{"compound": "Ba3O9W2", "space_group": "#167", "system": "Mg(W), substitution level 1/4", "method": "DFT-HSE06", "calculated largest eigenvalue gap in the neighborhood of the Fermi level [eV]": 2.246, "calculated electronic gap between occupied and empty levels [eV]": 1.114, "net spin magnetization integrated over the cell [Bohr magnetons]": 4, "maximum local spin moment [Bohr magnetons]": 0.835}
{"compound": "AlAsGa2Se3", "space_group": "#8", "system": "(010) surface plane, 5.8 Å thick film", "method": "DFT-HSE06", "remark": "doubtful: the cell's symmetry or starting geometry may have kept it from a lower structure", "calculated direct gap E_g,dir [eV]": 1.345}
{"compound": "S5SeZn6", "space_group": "#157", "method": "DD-r²SCANH", "calculated largest eigenvalue gap in the neighborhood of the Fermi level [eV]": 3.788, "calculated electronic gap between occupied and empty levels [eV]": 3.788}
{"compound": "K3NbO2S2", "space_group": "Fmm2", "method": "DFT-r2SCAN", "electron effective mass [mₑ]": 1.27}
{"compound": "chalcopyrite magnesium silicon arsenide", "system": "Cl(As), Cl doping level: 3.12%", "lab value": "undoped MgSiAs2 (I-42d): band gap = 1.83 eV", "method": "HSE06+SOC", "remark": "doubtful: the cell's symmetry or starting geometry may have kept it from a lower structure", "calculated largest eigenvalue gap in the neighborhood of the Fermi level [eV]": 0.878, "calculated electronic gap between occupied and empty levels [eV]": 0.878, "net spin magnetization integrated over the cell [Bohr magnetons]": 1.997, "maximum local spin moment [Bohr magnetons]": 0.235}
{"compound": "wadsleyite (dimagnesium silicate)", "space_group": "#74", "system": "Cr(Si), substitution level 1/4", "method": "DFT-PBEsol", "substitution energy [eV]": 3.6}
{"compound": "dipalladium silicide", "space_group": "#157", "system": "Sb(Pd) (4-fold site), substitution level 1/18", "method": "PET-OMat-S (machine-learned potential)", "substitution energy [eV]": 3.3}
{"compound": "BIr6Sc2", "space_group": "#225", "system": "(111) surface plane, 4.6 Å thick film", "method": "DFT-PBEsol", "work function φ [eV]": 4.9}
{"compound": "MgLa12In3", "space_group": "P4/mmm", "system": "neutral La vacancy (site 4 of 5), 32-atom cell, from the pure elements", "method": "r²SCAN+SOC", "remark": "doubtful: it includes the strain energy of another functional's geometry", "ΔE_f [eV]": 1.3}
{"compound": "Ti4Nb3Pd", "space_group": "Pmmm", "system": "neutral Nb vacancy (8-fold site), 32-atom cell, from the pure elements", "method": "r²SCAN+SOC", "remark": "doubtful: it includes the strain energy of another functional's geometry", "ΔE_f [eV]": 1.6}
{"compound": "Ag6Al2Cu3In", "space_group": "#12", "method": "MACE-MPA-0 (machine-learned potential)", "heat of formation [eV/atom]": 0.0}
{"compound": "KLiO", "space_group": "Cmce", "system": "(001) surface, 6.4 Å film", "method": "WC", "remark": "doubtful: it includes the strain energy of another functional's geometry", "γ_surf [J/m2]": 0.9}
{"compound": "Pb7S3Se4", "space_group": "Cm", "system": "As substituting for Se (site 1 of 4), 1 in 12", "method": "DFT-r2SCAN", "lattice parameter a [Å]": 7.448, "lattice parameter b [Å]": 4.271, "lattice parameter c [Å]": 24.82, "average nearest-neighbor distance at the 6-coordinate dopant site [Å]": 2.969, "volumetric strain based on volume per atom [%]": -0.618}
{"compound": "Ti6Ir7Al16", "space_group": "Fm-3m", "system": "neutral Al-on-Ti antisite, 29-atom cell, from the pure elements", "method": "PET-OMat-S (machine-learned potential)", "ΔE_f [eV]": -0.2}
{"compound": "Ca2Cu3Ga4In", "space_group": "#115", "method": "DFT-r2SCAN", "electronic density of states near the Fermi level (within about 0.4 eV) [states/eV per atom]": 0.390}
{"compound": "AlAs3In2", "space_group": "#186", "system": "Cd(In) (site 1 of 2), substitution level 1/16", "method": "r²SCAN+D3(BJ)", "remark": "doubtful: the moment doesn't fit the electron count, so bands are partly filled on this k-mesh", "net spin magnetization integrated over the cell [Bohr magnetons]": 0.545, "maximum local spin moment [Bohr magnetons]": 0.066}
{"compound": "LaNi3PdPt", "space_group": "#74", "method": "DFT-PBEsol", "bulk modulus [GPa]": 166}
{"compound": "CuRh3", "space_group": "#139", "system": "(100) surface plane, 7.5 Å thick film", "method": "optB88-vdW", "electronic density of states near the Fermi level (within about 0.2 eV) [states/eV per atom]": 1.801}
{"compound": "Al4Co5Cr", "space_group": "#123", "method": "DFT-PBEsol", "transverse wave speed c_T in a polycrystalline solid [km/s]": 3.930, "θ_D from elastic constants [K]": 581.8}
{"compound": "lead sulphide", "space_group": "#194", "system": "(11-20) surface plane, 8.1 Å thick film", "lab value": "PbS (Fm-3m): ionisation energy = 5 eV (photoemission threshold)", "method": "vdW-DF-cx", "valence band maximum below the vacuum level [eV]": 4.6}
{"compound": "Cu2Mo2NiPt6W", "space_group": "#38", "method": "DFT-PBEsol", "calculated E_g [eV]": 0.0}
{"compound": "Mg2S3SeZn2", "space_group": "#38", "method": "DFT-PBEsol", "⟨ε_∞⟩": 5.253, "directionally averaged long-wavelength refractive index": 2.292}
{"compound": "Al8CuGd2Ge4Pt", "space_group": "#12", "method": "DFT-HSE06", "electronic density of states near the Fermi level (within about 0.4 eV) [states/eV per atom]": 0.158, "spin polarization ratio near the Fermi energy [%]": 11.14, "maximum local spin moment [Bohr magnetons]": 7.115}
{"compound": "Y4Ir2Pd", "space_group": "R-3m", "system": "Zr substituting for Y (7-fold site), 1 in 16", "method": "r²SCAN+SOC", "electronic density of states near the Fermi level (within about 0.4 eV) [states/eV per atom]": 0.506}
{"compound": "As2Ga2InSb", "space_group": "#8", "system": "(010) surface plane, 6.3 Å thick film", "method": "DFT-HSE06", "average nearest-neighbour interatomic distance [Å]": 2.515, "geometric slab thickness excluding atomic radii [Å]": 4.827, "shortest interatomic distance [Å]": 2.425}
{"compound": "Cs2P2Pt", "space_group": "#15", "system": "Se(P), substitution level 1/12", "method": "SOGGA11", "calculated largest eigenvalue gap in the neighborhood of the Fermi level [eV]": 0.710, "calculated electronic gap between occupied and empty levels [eV]": 0.191}
{"compound": "InN6Sc4Y", "space_group": "#6", "system": "Pb(Sc) (site 2 of 4), substitution level 1/16", "method": "DFT-HSE06", "substitution energy [eV]": 7.6}
{"compound": "Fe6Hf7V6W4Zr", "space_group": "#160", "method": "DFT-r2SCAN", "magnetic moment [μB per atom]": 0.4}
{"compound": "silver(I) nitrate", "space_group": "#167", "system": "Cd(Ag), substitution level 1/6", "method": "r²SCAN+D4", "remark": "doubtful: it includes the strain energy of another functional's geometry", "substitution energy [eV]": -0.6}
{"compound": "AuSnAs", "space_group": "P3m1", "system": "Al substituting for Sn, 1 in 9", "method": "DFT-PBEsol", "remark": "doubtful", "substitution energy [eV]": 0.0}
{"compound": "AgCu9", "space_group": "#12", "system": "(010) surface plane, 7.2 Å thick film", "method": "DFT-PBEsol", "work function φ [eV]": 4.6}
{"compound": "AlMg2Pt4Si3", "space_group": "#115", "system": "Pt(Si)^0 (8-fold site), pure-element reservoirs, 40-atom supercell", "method": "DFT-r2SCAN", "ΔE_f [eV]": -1.1}